DFT results

cubic TiNbCo4 (F-43m, cubic) by MACE-MPA-0 (machine-learned potential) -> bulk modulus 203 GPa
Si3Ge3N8 (R3), +1.5% uniaxial strain along [0001] by DFT-HSE06 -> calculated band gap 4.4 eV
hexagonal Mo3InTe3 (P63/m, hexagonal), [11-20] axis strained by +2%, remaining dimensions unchanged by DFT-PBE -> lowest optical phonon at the zone centre (negative if imaginary) 23.98 cm⁻¹
beta-lithium aluminide (Fd-3m, cubic), (001) in-plane biaxial strain of +1.5%, no out-of-plane cell relaxation by SevenNet-l3i5 (machine-learned potential) (remark: without LO-TO splitting) -> highest zone-center phonon frequency 360 cm⁻¹
tetragonal ScInAl2N4 (P4/mmm, tetragonal) by DFT-PBEsol -> elastic constant C33 363.2 GPa, elastic constant C44 185.9 GPa, Poisson's ratio (Hill average) 0.218, longitudinal speed of sound in a polycrystal 8.835 km/s, transverse speed of sound in a polycrystal 5.304 km/s, elastic Debye temperature 801.7 K
Na2CO3 (C2/m) by SevenNet-l3i5+D3(BJ) (machine-learned potential) -> volume 11 Å³ per atom [experiment: volume = 11.56 Å³/atom (295 K, diffraction)]
Pb3ZrTi2O9 (Pm) by DFT-PBEsol -> volume 13 Å³ per atom
orthorhombic AlB3N4 (Imm2, orthorhombic), 4 GPa by HSE06@PBE -> calculated smallest direct gap 3.833 eV
monoclinic IrMnS4 (P21/c, monoclinic) by MACE-MPA-0 (machine-learned potential) -> volume 14 Å³ per atom
orthorhombic Cu2SeSO8 (Amm2, orthorhombic), -3% (001) biaxial strain by DFT-PBEsol -> lattice constant a 6.285 Å, lattice constant b 5.223 Å, lattice constant c 8.091 Å, density 4.578 g/cm³, mean distance to the nearest neighbour 1.640 Å, shortest distance from Se to its first shell of neighbours 1.649 Å
monoclinic HfWTi2Si4 (Pm, monoclinic) by DFT (LDA) (remark: doubtful: it includes the strain energy of another functional's geometry) -> formation energy -0.7 eV per atom
W4Se7S (Cm) by DFT-PBEsol (remark: doubtful: it includes the strain energy of another functional's geometry) -> formation energy -0.6 eV per atom
rhombohedral GST-124 (R3m, rhombohedral) by SCAN -> calculated smallest direct gap 0.225 eV
Cu2AlGaO4 (Imm2), -1% biaxial strain in the (001) plane by DFT (LDA) -> calculated band gap 1.5 eV [experiment: unstrained CuAl0.5Ga0.5O2 (alloy, R-3m): band gap = 2.84 eV (optical absorption)]
Ag6ZnAl (P4/mmm) by DFT-PBE -> formation energy 0.0 eV per atom
PdRuFe4 (Cmme) by DFT-PBE -> calculated band gap 0.0 eV
cubic cesium hexaiodoplatinate(IV) (Fm-3m, cubic), +0.8% (111) biaxial strain by DFT-PBEsol -> volume 40 Å³ per atom [experiment: unstrained Cs2PtI6 (Fm-3m): volume = 40.73 Å³/atom (diffraction)]
CsLiCrO4 (F-43m) by DFT-PBE -> volume 20 Å³ per atom
trigonal Sc2GaAlN4 (P3m1, trigonal) by MACE-MPA-0 (machine-learned potential) -> lowest optical phonon at the zone centre (negative if imaginary) 51.25 cm⁻¹
rhombohedral CdHg4S4Te (R3m, rhombohedral) by Stillinger-Weber (force field) -> elastic constant C44 20.92 GPa
trigonal Y2AuAlTe5 (P3m1, trigonal) by rev-vdW-DF2 -> volume 30 Å³ per atom
ReC2 (P63/mmc), on the lattice of ReB2 by SCAN -> density of states within about 0.2 eV of the Fermi level 0.531 states/eV per atom
ZnSnGe2O4 (Cm) by DFT (LDA) (remark: doubtful: it includes the strain energy of another functional's geometry) -> formation energy -1.3 eV per atom
Sn (Pm-3m), started as Pm-3m by WC (remark: doubtful) -> density of states within about 0.4 eV of the Fermi level 0.603 states/eV per atom
tetragonal SbTaO4 (I-4m2, tetragonal) by DFT-r2SCAN (remark: doubtful: it includes the strain energy of another functional's geometry) -> formation energy -2.2 eV per atom
tetragonal Cu2MnGaSe4 (I-4, tetragonal), -0.5% uniaxial deformation along [001] by DFT (LDA) -> density of states within about 0.2 eV of the Fermi level 0.315 states/eV per atom, spin polarisation near the Fermi level 99.89 %, largest spin moment on one atom 4.207 μB
orthorhombic PdNiSi2 (Pmc21, orthorhombic), -1% uniaxial deformation along [001] by DFT-PBEsol -> lattice constant a 3.397 Å, lattice constant b 5.839 Å, lattice constant c 5.293 Å, density 7.000 g/cm³, mean distance to the nearest neighbour 2.324 Å, shortest distance from Pd to its first shell of neighbours 2.388 Å
ZrTiO4 (Cmmm), +1.6% biaxial strain in the (100) plane by DFT-PBEsol -> longest distance from Ti to its first shell of neighbours 2.023 Å, strain normal to the (100) plane -0.764 %
cubic PbTiO3 (Pm-3m), started as Pmmm by HSEsol -> calculated smallest direct gap 2.701 eV
tetragonal Cs3TaO8 (I-42m, tetragonal), +3% (110) biaxial strain by DFT-r2SCAN -> strain normal to the (110) plane -2.540 %
rhombohedral AgZrS2 (R3m, rhombohedral), constrained to the LiZrS2 lattice by DFT-PBE -> density of states within about 0.2 eV of the Fermi level 0.371 states/eV per atom, mean Fermi velocity 4.937 10⁵ m/s
trigonal ordered HgS0.25Se0.75 (P3m1, trigonal), +2.4% (0001) biaxial strain by DFT-r2SCAN -> energy relative to the unstrained cell 8.326 meV/atom, mean in-plane stress, positive in tension 1.920 GPa